Relaxed structures from a DFT study of interstitial Pd in AlSb (F-43m)

They can include metastable forms and reference structures, such as a clean host or a free molecule. Learned potentials proposed many of the starting structures, and made any amorphous part.

A periodic cell (Al27PdSb27, charge -1, atomic moments summing to 0.3 μB), relaxed in r2SCAN+rVV10 with forces of up to 0.10 eV/Å left:
55
Lattice="9.2372 0 -9.2372 0 9.2372 -9.2372 9.2372 9.2372 0" pbc="T T T"
Sb 10.771 10.784 -16.976
Sb 13.887 13.823 -17.004
Sb 16.938 16.936 -16.968
Al 12.36 15.341 -15.437
Sb 10.756 7.74 -13.984
Sb 13.888 10.743 -13.925
Sb 7.682 10.778 -13.859
Sb 10.799 13.827 -13.9
Sb 16.968 13.827 -13.915
Sb 13.874 16.91 -13.902
Al 9.248 9.204 -12.368
Al 12.355 12.284 -12.382
Al 15.413 15.349 -12.382
Al 12.086 6.398 -12.117
Sb 10.742 4.56 -10.766
Sb 7.652 7.66 -10.818
Sb 13.97 7.73 -10.798
Sb 4.643 10.77 -10.837
Sb 10.805 10.798 -10.829
Sb 16.939 10.788 -10.808
Sb 7.716 13.826 -10.83
Sb 13.869 13.832 -10.829
Sb 10.784 16.927 -10.823
Pd 10.409 7.99 -10.444
Al 6.162 9.22 -9.29
Al 12.341 9.187 -9.293
Al 9.265 12.3 -9.294
Al 15.384 12.299 -9.251
Al 6.209 15.369 -9.286
Al 12.326 15.376 -9.288
Al 9.219 6.098 -9.234
Sb 4.641 7.678 -7.752
Sb 7.731 10.745 -7.762
Sb 7.645 4.606 -7.674
Sb 10.802 7.663 -7.677
Sb 13.823 10.773 -7.721
Sb 10.795 13.831 -7.743
Al 3.098 9.228 -6.253
Al 9.222 3.06 -6.179
Al 9.262 9.219 -6.196
Al 15.396 9.244 -6.194
Al 6.191 12.283 -6.224
Al 9.254 15.374 -6.23
Al 3.13 3.129 -6.142
Al 6.093 6.119 -6.128
Sb 7.719 7.677 -4.679
Sb 10.801 10.774 -4.673
Sb 4.479 4.763 -4.51
Al 6.109 3.131 -3.163
Al 9.254 6.136 -3.127
Al 6.222 9.23 -3.14
Al 12.33 9.224 -3.127
Al 9.26 12.282 -3.121
Al 3.092 3.036 -0.054
Al 9.243 9.23 -0.044

A periodic cell (Al27PdSb27, charge +1, atomic moments summing to 0.5 μB), relaxed in r2SCAN+rVV10 with forces of up to 0.14 eV/Å left:
55
Lattice="9.2372 0 -9.2372 0 9.2372 -9.2372 9.2372 9.2372 0" pbc="T T T"
Al 9.247 9.255 -18.442
Al 15.392 15.426 -18.431
Sb 10.781 10.787 -16.898
Sb 13.855 13.871 -16.907
Sb 16.945 16.948 -16.905
Al 9.244 6.197 -15.357
Al 6.154 9.239 -15.381
Al 12.302 9.246 -15.374
Al 15.381 12.33 -15.369
Sb 7.647 10.849 -13.878
Sb 13.846 10.77 -13.829
Sb 16.947 13.847 -13.831
Sb 10.787 13.878 -13.827
Sb 13.856 16.946 -13.835
Sb 10.724 7.741 -13.681
Al 9.249 3.094 -12.278
Al 6.163 6.184 -12.301
Al 15.401 9.262 -12.283
Al 9.153 9.383 -12.283
Al 12.328 12.347 -12.293
Al 9.262 15.429 -12.29
Al 12.318 6.186 -12.234
Sb 7.687 7.736 -10.768
Sb 4.572 10.849 -10.805
Sb 10.781 10.811 -10.754
Sb 7.653 13.913 -10.798
Sb 10.765 4.638 -10.729
Sb 13.867 7.729 -10.729
Sb 16.943 10.791 -10.745
Sb 13.87 13.866 -10.735
Sb 10.791 16.955 -10.744
Al 6.169 9.38 -9.307
Al 9.149 12.334 -9.305
Al 6.179 3.101 -9.201
Al 12.302 3.11 -9.194
Al 3.112 6.218 -9.205
Al 9.235 6.211 -9.216
Al 12.309 9.263 -9.209
Sb 7.719 4.648 -7.68
Sb 10.781 7.723 -7.672
Sb 4.779 7.762 -7.706
Sb 7.698 10.809 -7.677
Sb 13.872 10.783 -7.683
Sb 10.749 13.732 -7.714
Pd 2.434 6.83 -6.794
Al 3.09 3.055 -6.129
Al 9.254 3.12 -6.142
Al 6.216 6.192 -6.121
Al 12.316 6.177 -6.137
Al 9.239 9.261 -6.146
Sb 4.568 4.698 -4.642
Sb 7.725 7.733 -4.574
Sb 10.77 10.783 -4.59
Al 3.072 0.005 -3.068
Al 6.108 3.158 -3.106

A periodic cell (Al27PdSb27, charge +1, net moment 1 μB), relaxed in HSE06 with forces of up to 0.10 eV/Å left:
55
Lattice="9.2372 0 -9.2372 0 9.2372 -9.2372 9.2372 9.2372 0" pbc="T T T"
Sb 13.836 13.889 -16.957
Sb 10.769 10.778 -16.941
Sb 16.949 16.954 -16.93
Al 6.176 9.243 -15.375
Al 9.254 12.311 -15.374
Al 15.369 12.352 -15.424
Al 12.332 15.396 -15.36
Sb 10.786 7.703 -13.876
Sb 13.821 10.816 -13.892
Sb 16.904 13.889 -13.888
Sb 7.724 10.764 -13.832
Sb 10.768 13.87 -13.841
Sb 13.857 16.952 -13.844
Al 15.394 9.331 -12.375
Al 18.419 12.336 -12.375
Al 6.144 6.169 -12.314
Al 9.272 9.22 -12.284
Al 6.184 12.314 -12.302
Al 12.311 12.342 -12.311
Sb 10.771 4.529 -10.792
Sb 7.678 7.701 -10.775
Sb 13.968 7.715 -10.793
Sb 4.618 10.779 -10.789
Sb 10.783 10.803 -10.765
Sb 16.935 10.795 -10.783
Sb 7.711 13.874 -10.784
Sb 13.854 13.864 -10.772
Sb 10.778 16.95 -10.776
Pd 11.367 7.119 -10.199
Al 3.075 6.168 -9.242
Al 9.201 6.179 -9.213
Al 6.14 9.242 -9.248
Al 12.319 9.271 -9.229
Al 3.095 12.301 -9.225
Al 9.24 12.348 -9.24
Al 15.385 12.32 -9.244
Al 6.196 15.4 -9.219
Sb 7.698 4.588 -7.682
Sb 4.614 7.701 -7.706
Sb 7.662 10.816 -7.735
Sb 13.868 10.767 -7.681
Sb 10.782 13.868 -7.697
Sb 10.754 7.706 -7.59
Al 3.076 3.09 -6.165
Al 0.005 6.173 -6.169
Al 6.16 6.183 -6.168
Al 3.073 9.243 -6.18
Al 9.181 9.331 -6.162
Sb 4.643 4.595 -4.622
Sb 7.691 7.716 -4.628
Sb 10.773 10.795 -4.621
Al 3.067 0.012 -3.081
Al 3.12 6.186 -3.119
Al 9.237 6.19 -3.079
Al 9.235 9.249 -0.013

A periodic cell (Al27PdSb27), relaxed in HSE06:
55
Lattice="9.2372 0 -9.2372 0 9.2372 -9.2372 9.2372 9.2372 0" pbc="T T T"
Sb 10.804 10.74 -16.966
Sb 16.972 16.891 -16.968
Sb 13.821 13.882 -16.937
Al 9.24 12.251 -15.451
Al 15.458 18.453 -15.453
Al 15.345 12.374 -15.343
Sb 7.703 10.763 -13.869
Sb 10.669 13.854 -13.888
Sb 13.876 17.028 -13.868
Sb 10.777 7.705 -13.842
Sb 13.828 10.785 -13.828
Sb 16.946 13.878 -13.825
Pd 13.278 14.428 -13.276
Al 6.17 6.181 -12.286
Al 12.314 6.155 -12.31
Al 9.239 9.245 -12.304
Al 12.291 12.324 -12.287
Sb 10.769 4.63 -10.766
Sb 7.692 7.729 -10.751
Sb 13.844 7.705 -10.774
Sb 16.972 10.739 -10.805
Sb 4.623 10.788 -10.779
Sb 10.754 10.801 -10.754
Sb 7.679 13.853 -10.78
Sb 10.808 16.897 -10.804
Sb 13.896 13.85 -10.669
Al 9.271 18.43 -9.268
Al 3.084 6.16 -9.205
Al 9.229 6.169 -9.227
Al 12.305 9.246 -9.237
Al 6.152 9.264 -9.21
Al 15.459 12.248 -9.238
Al 9.21 12.337 -9.211
Sb 7.705 4.604 -7.702
Sb 4.626 7.7 -7.681
Sb 10.75 7.731 -7.692
Sb 7.655 10.828 -7.658
Sb 13.874 10.759 -7.703
Sb 10.784 13.85 -7.682
Al 3.099 3.066 -6.163
Al 6.165 6.141 -6.16
Al 12.284 6.19 -6.163
Al 9.208 9.267 -6.152
Al 0.018 6.144 -6.138
Al 3.09 9.229 -6.141
Sb 4.618 4.619 -4.618
Sb 7.682 7.705 -4.625
Sb 10.782 10.785 -4.624
Al 3.077 0.02 -3.074
Al 0.016 3.084 -3.083
Al 6.162 3.069 -3.095
Al 9.203 6.164 -3.077
Al 6.142 9.231 -3.088
Al 3.083 3.085 -0.01
Al 6.137 6.146 -0.01

A periodic cell (Al27PdSb27, charge -1, net moment 1 μB), relaxed in HSE06:
55
Lattice="9.2372 0 -9.2372 0 9.2372 -9.2372 9.2372 9.2372 0" pbc="T T T"
Sb 13.842 13.9 -16.997
Sb 16.958 16.922 -16.954
Sb 10.798 10.77 -16.945
Al 9.235 12.286 -15.416
Al 12.328 15.373 -15.395
Al 15.42 18.466 -15.419
Al 15.238 12.485 -15.237
Sb 7.699 10.767 -13.863
Sb 10.699 13.847 -13.855
Sb 13.865 16.997 -13.866
Sb 10.776 7.717 -13.846
Sb 13.82 10.765 -13.815
Sb 17.009 13.891 -13.844
Pd 13.438 14.202 -13.448
Al 12.315 6.164 -12.313
Al 9.219 9.229 -12.295
Al 6.164 12.315 -12.32
Al 12.283 12.289 -12.28
Al 15.39 15.361 -12.339
Sb 10.775 4.628 -10.769
Sb 7.662 7.697 -10.769
Sb 13.845 7.717 -10.772
Sb 4.628 10.777 -10.775
Sb 16.947 10.769 -10.797
Sb 7.707 13.856 -10.78
Sb 10.794 16.928 -10.789
Sb 10.725 10.773 -10.727
Sb 13.855 13.848 -10.698
Al 9.254 18.468 -9.253
Al 3.085 6.166 -9.218
Al 9.228 6.17 -9.233
Al 12.292 9.232 -9.218
Al 6.186 9.276 -9.2
Al 9.192 12.299 -9.185
Al 15.415 12.287 -9.236
Sb 7.699 4.609 -7.7
Sb 4.628 7.713 -7.694
Sb 10.758 7.704 -7.668
Sb 13.864 10.767 -7.699
Sb 10.787 13.856 -7.702
Sb 7.611 10.874 -7.604
Al 3.088 3.076 -6.159
Al 0.042 6.161 -6.165
Al 6.163 6.16 -6.159
Al 9.204 9.279 -6.178
Al 3.094 9.231 -6.146
Sb 4.621 4.625 -4.617
Sb 7.701 7.712 -4.623
Sb 10.784 10.775 -4.62
Al 3.091 0.011 -3.083
Al 0.025 3.079 -3.088
Al 9.223 6.166 -3.078
Al 6.147 9.227 -3.09
Al 3.093 3.081 -0.016
Al 6.165 6.163 -0.038

A periodic cell (Al27PdSb27, charge -2), relaxed in HSE06:
55
Lattice="9.2372 0 -9.2372 0 9.2372 -9.2372 9.2372 9.2372 0" pbc="T T T"
Sb 13.895 13.867 -17.064
Sb 10.815 10.759 -16.956
Sb 16.973 16.91 -16.972
Al 9.25 12.282 -15.428
Al 12.405 15.316 -15.407
Al 15.44 18.467 -15.438
Al 14.655 13.049 -14.66
Sb 10.782 7.693 -13.866
Sb 7.722 10.754 -13.868
Sb 17.072 13.837 -13.913
Sb 13.873 17.06 -13.868
Sb 13.822 10.675 -13.812
Sb 10.642 13.868 -13.849
Pd 13.232 14.418 -13.234
Al 15.412 15.294 -12.419
Al 9.237 9.206 -12.288
Al 6.174 12.296 -12.317
Al 12.333 12.289 -12.324
Sb 10.779 4.609 -10.779
Sb 7.645 7.659 -10.816
Sb 13.862 7.693 -10.785
Sb 4.666 10.743 -10.755
Sb 10.758 10.781 -10.759
Sb 16.962 10.755 -10.813
Sb 7.73 13.817 -10.77
Sb 10.82 16.905 -10.814
Sb 13.858 13.864 -10.636
Al 9.248 6.192 -9.254
Al 3.117 12.304 -9.271
Al 9.28 18.446 -9.276
Al 3.09 6.165 -9.176
Al 12.288 9.21 -9.239
Al 6.308 9.296 -9.177
Al 9.169 12.193 -9.165
Al 15.434 12.278 -9.246
Sb 7.721 4.61 -7.718
Sb 4.668 7.731 -7.721
Sb 10.804 7.668 -7.654
Sb 13.872 10.752 -7.722
Sb 10.777 13.816 -7.73
Sb 7.532 10.957 -7.523
Al 9.181 9.297 -6.299
Al 0.065 6.136 -6.196
Al 6.175 6.159 -6.172
Al 3.106 9.202 -6.164
Al 12.322 12.293 -6.172
Sb 7.725 7.727 -4.663
Sb 10.767 10.739 -4.66
Sb 4.638 4.601 -4.636
Al 3.1 0.045 -3.091
Al 3.089 6.141 -3.091
Al 9.178 6.167 -3.079
Al 6.17 9.195 -3.102
Al 9.28 12.296 -3.117
Al 6.192 6.142 -0.066

A periodic cell (Al27PdSb27, charge +4), relaxed in HSE06:
55
Lattice="9.2372 0 -9.2372 0 9.2372 -9.2372 9.2372 9.2372 0" pbc="T T T"
Al 9.211 9.315 -18.365
Sb 13.849 13.837 -16.971
Sb 10.813 10.788 -16.91
Sb 16.924 16.877 -16.945
Al 6.258 9.309 -15.414
Al 9.244 12.31 -15.386
Al 15.351 12.311 -15.42
Sb 13.808 16.894 -14.034
Sb 10.777 7.671 -13.854
Sb 13.855 10.734 -13.884
Sb 10.773 13.849 -13.85
Sb 16.897 13.832 -13.89
Sb 7.719 10.783 -13.816
Al 12.253 12.227 -12.382
Al 9.246 3.087 -12.297
Al 6.208 6.169 -12.252
Al 9.245 9.208 -12.329
Al 15.361 9.217 -12.324
Al 3.109 9.293 -12.268
Pd 12.955 16.025 -11.683
Sb 10.774 4.611 -10.794
Sb 7.711 7.699 -10.753
Sb 13.836 7.681 -10.794
Sb 10.75 10.736 -10.774
Sb 4.633 10.79 -10.76
Sb 16.925 10.751 -10.817
Sb 13.844 13.658 -10.816
Sb 7.662 13.839 -10.781
Sb 10.599 16.921 -10.843
Al 12.297 3.091 -9.263
Al 9.24 6.139 -9.263
Al 12.309 9.217 -9.267
Al 9.218 12.315 -9.28
Al 3.13 6.189 -9.2
Al 6.159 9.246 -9.243
Al 6.259 3.039 -9.12
Sb 7.73 4.635 -7.662
Sb 4.638 7.702 -7.691
Sb 10.741 7.7 -7.738
Sb 13.819 10.742 -7.7
Sb 7.688 10.786 -7.707
Sb 10.761 13.835 -7.747
Al 12.231 6.103 -6.262
Al 3.099 3.091 -6.156
Al 6.131 6.143 -6.16
Al 0.019 6.17 -6.15
Al 3.066 9.206 -6.154
Al 9.201 9.219 -6.194
Sb 7.65 7.703 -4.655
Sb 10.745 10.735 -4.661
Sb 4.603 4.61 -4.622
Al 9.13 6.114 -3.162
Al 6.137 3.092 -3.099
Al 3.073 6.149 -3.088
Al 6.125 6.16 -0.034

A periodic cell (Al27PdSb27, charge +3, net moment 1 μB), relaxed in HSE06:
55
Lattice="9.2372 0 -9.2372 0 9.2372 -9.2372 9.2372 9.2372 0" pbc="T T T"
Sb 13.844 13.834 -16.976
Sb 10.813 10.794 -16.9
Sb 16.929 16.89 -16.94
Al 9.258 12.331 -15.373
Al 15.355 12.31 -15.423
Sb 13.851 16.906 -14.035
Sb 10.777 7.67 -13.858
Sb 13.852 10.74 -13.882
Sb 16.906 13.813 -13.879
Sb 7.732 10.792 -13.815
Sb 10.789 13.872 -13.837
Al 12.268 12.242 -12.363
Al 6.179 6.183 -12.302
Al 3.098 9.246 -12.291
Al 9.245 9.205 -12.324
Al 15.366 9.224 -12.322
Pd 12.947 16.009 -11.69
Sb 10.771 4.603 -10.795
Sb 7.695 7.691 -10.771
Sb 13.836 7.682 -10.795
Sb 10.751 10.74 -10.775
Sb 4.618 10.762 -10.778
Sb 16.923 10.752 -10.802
Sb 13.856 13.67 -10.786
Sb 7.654 13.837 -10.783
Sb 10.6 16.917 -10.791
Al 9.233 6.144 -9.269
Al 15.366 6.165 -9.263
Al 12.311 9.222 -9.263
Al 9.212 12.314 -9.276
Al 3.088 6.193 -9.223
Al 6.157 9.242 -9.244
Al 9.209 0.096 -9.138
Al 6.252 3.054 -9.138
Sb 7.733 4.637 -7.662
Sb 4.625 7.693 -7.704
Sb 10.741 7.698 -7.742
Sb 13.833 10.749 -7.708
Sb 7.688 10.78 -7.708
Sb 10.763 13.816 -7.733
Al 12.254 6.125 -6.258
Al 6.255 0.095 -6.182
Al 3.087 3.075 -6.157
Al 6.127 6.147 -6.166
Al 0.009 6.162 -6.154
Al 3.072 9.206 -6.157
Al 9.206 9.224 -6.188
Sb 7.649 7.7 -4.654
Sb 4.602 4.604 -4.627
Sb 10.761 10.721 -4.642
Al 0.006 3.072 -3.072
Al 6.13 3.081 -3.095
Al 3.073 6.145 -3.088
Al 9.134 6.13 -3.139
Al 3.064 3.078 -0.031

A periodic cell (Al27PdSb27, charge +2, net moment 2 μB), relaxed in HSE06:
55
Lattice="9.2372 0 -9.2372 0 9.2372 -9.2372 9.2372 9.2372 0" pbc="T T T"
Sb 13.83 13.897 -16.966
Sb 10.766 10.771 -16.933
Sb 16.96 16.967 -16.926
Al 6.178 9.245 -15.378
Al 9.263 12.325 -15.381
Al 15.359 12.349 -15.436
Al 12.358 15.394 -15.332
Sb 10.761 7.71 -13.874
Sb 7.706 10.796 -13.852
Sb 13.804 10.823 -13.905
Sb 16.886 13.897 -13.909
Sb 10.769 13.877 -13.841
Sb 13.869 16.967 -13.833
Al 15.395 9.341 -12.418
Al 6.143 6.168 -12.312
Al 12.297 6.191 -12.347
Al 9.241 9.246 -12.313
Al 6.174 12.327 -12.295
Al 12.312 12.349 -12.312
Sb 10.757 4.475 -10.792
Sb 7.682 7.709 -10.798
Sb 13.996 7.728 -10.771
Sb 4.625 10.772 -10.793
Sb 10.766 10.805 -10.793
Sb 16.925 10.788 -10.776
Sb 7.716 13.876 -10.79
Sb 13.848 13.873 -10.777
Sb 10.778 16.95 -10.777
Pd 11.566 6.909 -9.978
Al 9.202 6.184 -9.261
Al 12.304 9.296 -9.262
Al 15.384 12.341 -9.255
Al 3.072 6.172 -9.245
Al 6.141 9.231 -9.248
Al 3.107 12.276 -9.212
Al 9.245 12.349 -9.245
Al 6.224 15.396 -9.202
Sb 7.654 10.822 -7.753
Sb 7.714 4.615 -7.681
Sb 4.609 7.701 -7.711
Sb 13.874 10.776 -7.675
Sb 10.778 13.872 -7.707
Sb 10.78 7.725 -7.553
Al 3.063 3.106 -6.167
Al 0.006 6.169 -6.175
Al 6.143 6.186 -6.171
Al 3.07 9.23 -6.177
Al 9.139 9.342 -6.157
Sb 4.632 4.616 -4.601
Sb 7.685 7.703 -4.631
Sb 10.778 10.787 -4.63
Al 9.136 12.317 -3.184
Al 3.064 0.013 -3.075
Al 9.242 6.195 -3.077
Al 0.006 0.013 -0.016

A periodic cell (Al27PdSb27, charge +2), relaxed in HSE06:
55
Lattice="9.2372 0 -9.2372 0 9.2372 -9.2372 9.2372 9.2372 0" pbc="T T T"
Sb 13.83 13.895 -16.963
Sb 10.762 10.774 -16.933
Sb 16.952 16.957 -16.929
Al 6.17 9.252 -15.386
Al 9.257 12.331 -15.378
Al 15.363 12.364 -15.43
Al 12.338 15.397 -15.34
Sb 10.768 7.713 -13.877
Sb 13.812 10.818 -13.904
Sb 16.897 13.893 -13.896
Sb 7.705 10.785 -13.85
Sb 10.768 13.865 -13.832
Sb 13.864 16.958 -13.841
Al 15.406 9.372 -12.392
Al 18.402 12.338 -12.393
Al 6.146 6.177 -12.313
Al 9.244 9.249 -12.311
Al 6.177 12.331 -12.299
Al 12.313 12.346 -12.309
Sb 10.762 4.499 -10.787
Sb 7.677 7.713 -10.788
Sb 14 7.692 -10.822
Sb 4.622 10.775 -10.794
Sb 10.777 10.787 -10.78
Sb 16.938 10.796 -10.774
Sb 7.724 13.865 -10.787
Sb 13.85 13.868 -10.777
Sb 10.779 16.95 -10.776
Pd 11.555 6.907 -9.997
Al 12.304 9.265 -9.26
Al 9.19 6.229 -9.209
Al 6.136 9.241 -9.249
Al 3.101 12.292 -9.217
Al 9.247 12.345 -9.242
Al 15.373 12.33 -9.249
Al 6.216 15.397 -9.218
Al 12.309 15.409 -9.246
Sb 7.696 4.585 -7.692
Sb 4.607 7.7 -7.711
Sb 13.849 10.746 -7.703
Sb 7.652 10.818 -7.744
Sb 10.777 13.868 -7.705
Sb 10.73 7.688 -7.554
Al 0.006 6.177 -6.172
Al 6.146 6.195 -6.172
Al 3.069 9.241 -6.182
Al 9.168 9.371 -6.153
Al 12.307 12.331 -6.182
Sb 4.623 4.587 -4.619
Sb 7.689 7.703 -4.629
Sb 10.78 10.796 -4.617
Al 3.069 0.014 -3.078
Al 3.113 6.232 -3.126
Al 9.243 6.195 -3.075
Al 0.003 0.014 -0.013

A periodic cell (Al27PdSb27, charge +2), relaxed in DD-RSH-CAM:
55
Lattice="9.2372 0 -9.2372 0 9.2372 -9.2372 9.2372 9.2372 0" pbc="T T T"
Sb 13.823 13.9 -16.964
Sb 10.761 10.78 -16.928
Sb 16.954 16.957 -16.935
Al 6.173 9.251 -15.387
Al 9.251 12.332 -15.371
Al 15.358 12.364 -15.434
Al 12.339 15.406 -15.34
Sb 10.768 7.703 -13.879
Sb 13.804 10.822 -13.907
Sb 16.891 13.899 -13.903
Sb 7.711 10.772 -13.843
Sb 10.765 13.875 -13.834
Sb 13.866 16.962 -13.837
Al 15.397 9.374 -12.387
Al 18.398 12.349 -12.395
Al 6.145 6.178 -12.309
Al 9.253 9.234 -12.302
Al 6.182 12.334 -12.305
Al 12.307 12.351 -12.312
Sb 10.759 4.497 -10.784
Sb 7.681 7.704 -10.78
Sb 13.999 7.685 -10.827
Sb 4.626 10.784 -10.793
Sb 10.782 10.783 -10.785
Sb 16.936 10.803 -10.775
Sb 7.726 13.868 -10.789
Sb 13.852 13.864 -10.775
Sb 10.784 16.956 -10.774
Pd 11.556 6.892 -9.985
Al 9.241 0.022 -9.25
Al 6.138 9.243 -9.253
Al 12.299 9.246 -9.273
Al 9.253 12.342 -9.251
Al 3.077 6.173 -9.245
Al 9.189 6.223 -9.193
Al 3.099 12.295 -9.216
Al 15.369 12.324 -9.243
Al 6.212 15.395 -9.218
Sb 7.692 4.584 -7.688
Sb 4.614 7.7 -7.708
Sb 13.845 10.726 -7.713
Sb 7.652 10.825 -7.75
Sb 10.784 13.86 -7.709
Sb 10.733 7.7 -7.549
Al 0.009 6.173 -6.182
Al 6.151 6.19 -6.164
Al 3.065 9.237 -6.183
Al 9.168 9.378 -6.152
Al 12.316 12.319 -6.189
Sb 4.622 4.586 -4.624
Sb 7.686 7.719 -4.63
Sb 10.782 10.805 -4.614
Al 3.072 0.024 -3.077
Al 3.108 6.219 -3.128
Al 9.239 6.209 -3.077

A periodic cell (Al27PdSb27, charge +1, net moment 1 μB), relaxed in DD-RSH-CAM:
55
Lattice="9.2372 0 -9.2372 0 9.2372 -9.2372 9.2372 9.2372 0" pbc="T T T"
Sb 13.835 13.89 -16.958
Sb 10.77 10.779 -16.941
Sb 16.949 16.954 -16.93
Al 6.176 9.243 -15.375
Al 9.253 12.312 -15.375
Al 15.368 12.352 -15.424
Al 12.329 15.398 -15.362
Sb 10.788 7.7 -13.872
Sb 13.822 10.815 -13.892
Sb 16.905 13.888 -13.888
Sb 7.723 10.764 -13.832
Sb 10.768 13.87 -13.842
Sb 13.856 16.951 -13.844
Al 15.395 9.329 -12.373
Al 18.42 12.335 -12.374
Al 6.145 6.17 -12.314
Al 9.271 9.22 -12.285
Al 6.183 12.315 -12.303
Al 12.31 12.341 -12.311
Sb 10.768 4.531 -10.796
Sb 7.682 7.698 -10.773
Sb 13.966 7.718 -10.793
Sb 4.618 10.779 -10.789
Sb 10.784 10.799 -10.764
Sb 16.934 10.795 -10.783
Sb 7.711 13.874 -10.784
Sb 13.854 13.864 -10.772
Sb 10.778 16.949 -10.776
Pd 11.364 7.124 -10.203
Al 18.472 9.251 -9.25
Al 3.075 6.168 -9.242
Al 9.207 6.175 -9.212
Al 6.142 9.241 -9.249
Al 12.321 9.268 -9.226
Al 3.092 12.305 -9.229
Al 9.241 12.347 -9.24
Al 15.386 12.321 -9.242
Al 6.193 15.403 -9.221
Sb 7.699 4.589 -7.683
Sb 4.615 7.701 -7.705
Sb 7.663 10.815 -7.734
Sb 13.868 10.768 -7.681
Sb 10.783 13.867 -7.697
Sb 10.753 7.71 -7.592
Al 3.078 3.09 -6.165
Al 0.006 6.174 -6.168
Al 6.16 6.181 -6.168
Al 3.072 9.242 -6.179
Al 9.183 9.329 -6.16
Sb 4.643 4.596 -4.622
Sb 7.69 7.717 -4.628
Sb 10.772 10.795 -4.622
Al 3.067 0.014 -3.082
Al 3.12 6.182 -3.114
Al 9.236 6.191 -3.08

A periodic cell (Al27PdSb27), relaxed in DD-RSH-CAM:
55
Lattice="9.2372 0 -9.2372 0 9.2372 -9.2372 9.2372 9.2372 0" pbc="T T T"
Sb 10.804 10.74 -16.966
Sb 16.972 16.891 -16.968
Sb 13.821 13.882 -16.937
Al 9.24 12.251 -15.451
Al 15.458 18.453 -15.453
Al 15.345 12.374 -15.343
Sb 7.703 10.763 -13.869
Sb 10.669 13.854 -13.888
Sb 13.876 17.028 -13.868
Sb 10.777 7.705 -13.842
Sb 13.828 10.785 -13.828
Sb 16.946 13.878 -13.825
Pd 13.278 14.428 -13.276
Al 6.17 6.181 -12.286
Al 12.314 6.155 -12.31
Al 9.239 9.245 -12.304
Al 12.291 12.324 -12.287
Sb 10.769 4.63 -10.766
Sb 7.692 7.729 -10.751
Sb 13.844 7.705 -10.774
Sb 16.972 10.739 -10.805
Sb 4.623 10.788 -10.779
Sb 10.754 10.801 -10.754
Sb 7.679 13.853 -10.78
Sb 10.808 16.897 -10.804
Sb 13.896 13.85 -10.669
Al 9.271 18.43 -9.268
Al 3.084 6.16 -9.205
Al 9.229 6.169 -9.227
Al 12.305 9.246 -9.237
Al 6.152 9.264 -9.21
Al 15.459 12.248 -9.238
Al 9.21 12.337 -9.211
Sb 7.705 4.604 -7.702
Sb 4.626 7.7 -7.681
Sb 10.75 7.731 -7.692
Sb 7.655 10.828 -7.658
Sb 13.874 10.759 -7.703
Sb 10.784 13.85 -7.682
Al 3.099 3.066 -6.163
Al 6.165 6.141 -6.16
Al 12.284 6.19 -6.163
Al 9.208 9.267 -6.152
Al 0.018 6.144 -6.138
Al 3.09 9.229 -6.141
Sb 4.618 4.619 -4.618
Sb 7.682 7.705 -4.625
Sb 10.782 10.785 -4.624
Al 3.077 0.02 -3.074
Al 0.016 3.084 -3.083
Al 6.162 3.069 -3.095
Al 9.203 6.164 -3.077
Al 6.142 9.231 -3.088
Al 3.083 3.085 -0.01
Al 6.137 6.146 -0.01

A periodic cell (Al27PdSb27, charge -1, net moment 1 μB), relaxed in DD-RSH-CAM with forces of up to 0.12 eV/Å left:
55
Lattice="9.2372 0 -9.2372 0 9.2372 -9.2372 9.2372 9.2372 0" pbc="T T T"
Sb 13.841 13.901 -16.992
Sb 16.958 16.922 -16.954
Sb 10.797 10.77 -16.944
Al 9.234 12.286 -15.416
Al 12.324 15.377 -15.392
Al 15.42 18.467 -15.42
Al 15.248 12.474 -15.248
Sb 7.7 10.768 -13.862
Sb 10.701 13.845 -13.857
Sb 13.867 16.997 -13.867
Sb 10.776 7.718 -13.845
Sb 13.819 10.771 -13.815
Sb 17.002 13.893 -13.842
Pd 13.443 14.198 -13.452
Al 12.316 6.164 -12.314
Al 9.218 9.229 -12.295
Al 6.163 12.315 -12.321
Al 12.28 12.292 -12.276
Al 15.387 15.366 -12.334
Sb 10.775 4.628 -10.769
Sb 7.664 7.698 -10.767
Sb 13.844 7.718 -10.772
Sb 4.627 10.779 -10.775
Sb 16.946 10.77 -10.796
Sb 7.707 13.857 -10.78
Sb 10.794 16.928 -10.789
Sb 10.725 10.772 -10.727
Sb 13.857 13.847 -10.699
Al 9.254 18.467 -9.253
Al 3.086 6.166 -9.218
Al 9.228 6.169 -9.233
Al 12.293 9.232 -9.218
Al 6.183 9.274 -9.202
Al 9.194 12.3 -9.187
Al 15.415 12.286 -9.235
Sb 7.699 4.609 -7.7
Sb 4.629 7.714 -7.694
Sb 10.756 7.704 -7.669
Sb 13.863 10.767 -7.7
Sb 10.787 13.857 -7.702
Sb 7.615 10.869 -7.609
Al 3.089 3.076 -6.159
Al 0.041 6.161 -6.164
Al 6.163 6.16 -6.159
Al 9.206 9.278 -6.176
Al 3.094 9.232 -6.146
Sb 4.621 4.626 -4.617
Sb 7.7 7.712 -4.623
Sb 10.784 10.776 -4.619
Al 3.092 0.01 -3.083
Al 0.023 3.079 -3.087
Al 9.223 6.165 -3.079
Al 6.147 9.228 -3.091
Al 3.092 3.08 -0.014
Al 6.165 6.163 -0.036
